BaZnO2 [P3121], -1% uniaxial strain along [1-100]; r2SCAN meta-GGA; atomic volume: 16.7 Å³ per atom [experiment: unstrained BaZnO2 (P3121): volume = 16.84 Å³/atom (diffraction)]
rhombohedral Ta$_2$Ti$_3$Ni [R$\bar{3}$m]; DFT (PBEsol); basal-plane ρλ: 15.59 10⁻¹⁶ Ω m²; (ρλ)_c: 9.673 10⁻¹⁶ Ω m²; polycrystalline Poisson's ratio ν (Hill average): 0.321; longitudinal sound velocity v$_l$ (polycrystalline): 5.046 km/s; polycrystalline shear wave velocity: 2.593 km/s; Debye temperature Θ$_D$ from the average sound velocity: 345.1 K